Computed values

Calculations on a neutral aluminum vacancy defect (Vac(Al)) (site 1 of 2) in ordered Ga0.2Al0.8As (Imm2, No. 44) (30-atom host supercell, chemical potentials taken from the elemental phases) with PBE+D3(BJ) (remark: doubtful: it includes the strain energy of another functional's geometry) yield a defect formation energy of 4.09 eV. With LDA, we obtain for the (11-20) surface of InBP2 (R3m) (7.2 Å film) a mean distance to the nearest neighbour of 2.067 Å, a distance between the film's outermost nuclei of 6.483 Å and a shortest distance between two atoms of 1.903 Å. With rev-vdW-DF2, we obtain for Hf3Ge4Si2 (C222) a volume of 17.5 Å³/atom. Calculations on a sheet of InGaSeTe (R3m) (3 layers) with HSE06@PBE yield a calculated smallest direct gap of 1.341 eV. With PBE+D3(BJ), we obtain for Mg2SnGeO6 (R3, No. 146) a calculated widest gap near the Fermi level of 2.904 eV and a calculated gap between filled and empty levels of 2.904 eV. Calculations on a neutral Hg vacancy in Mg3HgO4 (Cmmm) (32-atom cell, from the pure elements) with PBE+D3(BJ) (remark: doubtful: it includes the strain energy of another functional's geometry) yield a defect formation energy of 2.93 eV. With GGA-PBE, we obtain for substitutional antimony on the germanium site (Sb(Ge)) (site 2 of 4) in Si8CGe7 (Amm2, No. 38) (doped with 7.14% antimony) a density of states within about 0.4 eV of the Fermi level of 0.072 states/eV per atom. Calculations on ordered WS0.75Te1.25 (Pm, No. 6) with r2SCAN+D3(BJ) yield an energy of formation of -0.33 eV/atom. With LDA, we obtain for Sb substituting for Pb in galena (PbS) (Fm-3m) (1 in 16) (remark: doubtful: it includes the strain energy of another functional's geometry) a substitution energy of 0.80 eV. With SCAN, we obtain for a neutral nickel vacancy defect (Vac(Ni)) in TiNiSi4 (R-3m, No. 166) (24-atom simulation cell) a density of states within about 0.4 eV of the Fermi level of 0.363 states/eV per atom. With AM05, we obtain for ordered W0.4Mo0.6N (P-6m2, No. 187) a density of states within about 0.4 eV of the Fermi level of 0.548 states/eV per atom. Calculations on substitutional gallium on the aluminum site (Ga(Al)) in β-NiAl (doped with 12.5% gallium) with r²SCAN yield a lattice constant a of 2.863 Å, a mean distance from the doped site to its 8 nearest neighbours of 2.484 Å and a change in volume per atom of 0.240 %. With GGA-PBEsol, we obtain for the (001) facet of MgCuAl2 (Cmcm, No. 63) (slab thickness = 14.2 Å) a surface energy of 1.54 J/m2. Calculations on R8 Ge with GGA-PBE yield a density of states within about 0.4 eV of the Fermi level of 0.129 states/eV per atom. Calculations on IrO2 (P42/mnm, No. 136) (at a (001) biaxial strain of +0.75%) with GGA-PBE yield a density of states within about 0.4 eV of the Fermi level of 0.478 states/eV per atom. Calculations on an isolated sheet of NbSnS2Se2 (Pm, No. 6) (1L nanosheet) with PBE+D3(BJ) yield a density of states within about 0.2 eV of the Fermi level of 0.390 states/eV per atom. With WC, we obtain for Te substituting for I in NaI (Fm-3m) (25% Te) a net spin moment of the cell of 1 μB and a largest spin moment on one atom of 0.701 μB. Calculations on a sheet of In2SeS (R3m) (1 layer) with PBE0@PBE (remark: doubtful) yield an ionization energy of 6.92 eV. With GGA-PBEsol, we obtain for substitutional indium on the cadmium site (In(Cd)) in CdS (Imm2, No. 44) (1-in-16 doping, with -1% equibiaxial strain parallel to (110)) a substitution energy of 0.76 eV. With MACE-MPA-0 (machine-learned potential), we obtain for LaYNb2O8 (P2, No. 3) a bulk modulus of 136 GPa. With r2SCAN+rVV10, we obtain for CdI2-type FeBr2 (P-3m1) a net moment of 1.33 μB/atom. Experiment gives it a saturation moment per atom of 1.416 μB (in a saturating field, 4.2 K, magnetization above the metamagnetic transition at 3.15 T). Calculations on the (11-20) facet of TiCrC2 (R-3m, No. 166) (slab thickness = 8.8 Å) with GGA-PBEsol yield a density of states within about 0.2 eV of the Fermi level of 0.469 states/eV per atom. With GGA-PBEsol, we obtain for the (11-20) facet of ordered CdS0.5Se0.5 (R3m, No. 160) (slab thickness = 8.4 Å) an electron affinity of 4.34 eV. Calculations on an isolated sheet of LiOH (P4/nmm, No. 129) (number of layers: 2) with PBE+D3(BJ) yield an ionization energy of 4.99 eV. With r²SCAN, we obtain for a neutral niobium vacancy defect (Vac(Nb)) (site 2 of 2) in HfTa2Nb2C5 (Cm, No. 8) (30-atom simulation cell) a mean outward shift of the defect site's first shell of neighbours of 0.039 Å and a largest shift of a host atom of 0.106 Å. Calculations on the (11-20) facet of ordered Sn0.25Si0.25Ge0.5 (P3m1, No. 156) (hydrogen-terminated film, 8.2 Å thick) with LDA yield an electron affinity of 3.66 eV. Calculations on Ga4AlP5 (Imm2) with PET-MAD-S 1.6 (machine-learned potential) yield a lowest optical phonon at the zone centre (negative if imaginary) of 80.94 cm⁻¹. Calculations on an isolated sheet of Ga3Te2Se (Cm, No. 8) (number of layers: 2) with PBE+D3(BJ) yield a cleavage energy of 0.33 J/m2. Calculations on neutral interstitial selenium (Se(i)) in CuRh2Se4 (I41/amd, No. 141) (28-atom simulation cell) with LDA yield a density of states within about 0.4 eV of the Fermi level of 0.420 states/eV per atom. With GGA-PBEsol, we obtain for the (110) surface of HgTe (F-43m) (9.2 Å film) a surface energy of 0.17 J/m2. With LDA, we obtain for the (11-20) surface of LiNbO2 (P63/mmc) (7.3 Å film) a calculated smallest direct gap of 0.341 eV. With GGA-PBEsol, we obtain for a film with its surfaces parallel to the (001) planes of CrO2 (film thickness ~7 Å) a work function of 5.96 eV.